Calculated properties

When YNbO4 (C2/c) is measured, the volume is 12.36 Å³/atom (diffraction). Calculations on YNbO4 (yttrium niobate) [P2/c, #13] with PBEsol yield an atomic volume of 12.0 Å³ per atom.
With r²SCAN, we obtain for the Ta-Nb-Co compound Ta5Nb2Co6 [R-3m, #166] an atomic volume of 14.1 Å³ per atom.
Calculations on Na2Te2AsPO10 [P1, #1] with r²SCAN yield an atomic volume of 13.7 Å³ per atom.
Calculations on cobalt gallium carbide (Co5GaC2) [Immm, #71] with PBEsol (remark: not the ground state) yield an atomic volume of 9.3 Å³ per atom.
Calculations on scandium hafnium zirconium oxide (Sc6HfZrO2) [Cm, #8] with PBEsol yield an atomic volume of 18.3 Å³ per atom.
Calculations on the Pd-In compound PdIn2 [I4/mcm, #140] with LDA yield an atomic volume of 19.5 Å³ per atom.
With MACE-MPA-0 (machine-learned potential), we obtain for yttrium scandium oxide (YSc3O6) [Pmn21, #31] an atomic volume of 11.5 Å³ per atom.
Calculations on rubidium telluride (Rb2Te5) [C2/m, #12] with r2SCAN+rVV10 yield an atomic volume of 38.7 Å³ per atom.
Calculations on MgAl2Se3S [Cm, #8] with PET-OMat-S+D3(BJ) (machine-learned potential) yield an atomic volume of 23.6 Å³ per atom.
When Cr (Im-3m) is measured, the volume is 11.99 Å³/atom (diffraction). Calculations on Cr (chromium) [Im-3m, #229] with PET-OMat-S (machine-learned potential) yield an atomic volume of 11.6 Å³ per atom.
Experiment gives BaY2NiO5 (Immm) a volume of 13.65 Å³/atom (diffraction). Calculations on barium yttrium nickel oxide (BaY2NiO5) [Immm, #71] with r²SCAN (remark: not the ground state) yield an atomic volume of 13.6 Å³ per atom.
With PBEsol, we obtain for NaPSe3 [C2/m, #12] an atomic volume of 24.9 Å³ per atom.
Calculations on the Co-Ag-Cu compound Co2AgCu [I4/mmm, #139] with EAM (force field) (remark: doubtful: it relaxed to a cell whose proportions differ from the given one's by over 8%) yield an atomic volume of 13.1 Å³ per atom.
Calculations on LaBiO2Se [P21/m, #11] with HSE06 yield an atomic volume of 21.1 Å³ per atom.
Calculations on lutetium scandium tantalum oxide (LuScTa2O8) [P2, #3] with PBEsol yield an atomic volume of 12.0 Å³ per atom.
Calculations on Ta11NbSe48I4 [P2] with PET-OMat-S (machine-learned potential) yield an atomic volume of 29.2 Å³ per atom.
Calculations on calcium carbide (CaC12) [P6/mmm, #191] with r2SCAN+D3(BJ) yield an atomic volume of 9.4 Å³ per atom.
With r²SCAN, we obtain for CsRbHCl [R3m, #160] an atomic volume of 34.8 Å³ per atom.
With HSE06, we obtain for HgZn4S3Se2 [Imm2] an atomic volume of 22.3 Å³ per atom.
With PBEsol, we obtain for Rb2KOCl [Cmcm] an atomic volume of 28.4 Å³ per atom.
Calculations on the Ta-Nb-W-Mo compound TaNbWMo [Cmmm, #65] with PBEsol yield an atomic volume of 16.4 Å³ per atom.
Calculations on potassium rubidium thallium iodide (KRb2Tl3I6) [C2/m, #12] with HSE06 yield an atomic volume of 47.4 Å³ per atom.
Calculations on SrRh2SiGe [P4/nmm, #129] with PET-OMat-S (machine-learned potential) yield an atomic volume of 18.5 Å³ per atom.
As measured, KLiCrO4 (Pna21) has a volume of 15.01 Å³/atom (diffraction). Calculations on potassium lithium chromium oxide (KLiCrO4) [I-4, #82] with PBEsol yield an atomic volume of 17.4 Å³ per atom.
Calculations on the Cr-Rh compound Cr3Rh7 [C2/m, #12] with MACE-MPA-0 (machine-learned potential) (remark: not the ground state) yield an atomic volume of 13.8 Å³ per atom.
Calculations on AgCuGa2Te3Se [P1, #1] with SevenNet-0 (machine-learned potential) yield an atomic volume of 28.4 Å³ per atom.
Calculations on nickel zinc germanide (Ni12ZnGe3) [Im-3m, #229] with MACE-MPA-0 (machine-learned potential) yield an atomic volume of 11.4 Å³ per atom.
Measurements on ZrTe (P63/mmc) find a volume of 22.75 Å³/atom (diffraction). Calculations on NiAs-type zirconium monotelluride [P63/mmc, #194] with PBEsol yield an atomic volume of 23.1 Å³ per atom.
In experiments on ScPt (Pm-3m), the volume is 17.48 Å³/atom (diffraction). Calculations on CsCl-type ScPt with PET-OMAD-S (machine-learned potential) yield an atomic volume of 17.3 Å³ per atom.
With r²SCAN, we obtain for SrPd2AsP3 [Imm2, #44] an atomic volume of 20.3 Å³ per atom.
With r2SCAN+rVV10, we obtain for NiBi (nickel bismuthide) [Cmcm, #63] an atomic volume of 18.4 Å³ per atom.
As measured, LaS2 (Pnma) has a volume of 22.93 Å³/atom (diffraction). Calculations on LaS2 (lanthanum disulfide) [Immm, #71] with r²SCAN yield an atomic volume of 26.6 Å³ per atom.